Computed values

According to PBE0, YNbO$_{4}$ [Cmmm, orthorhombic] (pressure: 7.5 GPa) has a calculated E$_{gap}$ of 4.53 eV. Experiment gives YNbO4 (C2/c) at ambient pressure an optical gap of 4.4 eV (luminescence excitation spectrum).
At the DFT-PBE level, CdGa$_{2}$O$_{4}$ [Fd$\bar{3}$m, cubic] (lattice parameters set to CdIn$_{2}$O$_{4}$ values) shows an average nearest-neighbor distance of 2.189 angstrom and an average distance from the Ga site to its 6 nearest neighbors of 2.164 angstrom.
According to B3LYP, brookite TiO2 [Pbca] (-1.5% uniaxial strain along [010]) has a calculated minimum direct band gap of 4.123 eV. Measurements on unstrained TiO2 (brookite, Pbca) find a band gap of 3.0 eV.
According to DFT-PBE, ordered In$_{0.25}$Ga$_{0.375}$Al$_{0.375}$N [Pm, monoclinic] has an orientationally averaged effective hole mass (harmonic average) of 0.613 m0.
According to SevenNet-0 (machine-learned potential), ScNbC2 [R-3m] (-0.5% biaxial strain in the (0001) plane) has a strain energy of 0.688 meV/atom and an avg. in-plane stress (+ = tension) of -1.827 GPa.
According to DFT-PBE, Lu8Te [P-62m] (-3% uniaxial strain along [11-20]) has a N(E) within ~0.2 eV of E$_{F}$ of 1.011 states/eV per atom, a strain energy of 6.954 meV/atom and a uniaxial stress (tension positive) of -2.608 GPa.
According to DFT-PBEsol, LiIO$_{3}$ [P6$_{3}$, hexagonal] ([0001] axis strained uniaxially by +3%) has a frequency of the lowest Γ-point optical mode (negative values denote imaginary frequencies) of 102.3 cm^-1, a mean electronic dielectric constant ε$_{∞}$ of 3.953 and an orientationally averaged refractive index in the long-wavelength limit of 1.988. Experiment gives unstrained LiIO3 (P63) an electronic permittivity of 3.06 (along c, measured optical dielectric tensor). Experiment gives unstrained LiIO3 (hexagonal, P63) a refractive index of 1.883 (at 633 nm).
According to DFT-PBEsol, Zr$_{8}$C$_{3}$N$_{5}$ [C2/m, monoclinic] (C2/m configuration, 54% heteroatomic pairs) has a frequency of the lowest Γ-point optical mode (negative values denote imaginary frequencies) of 126.3 cm^-1.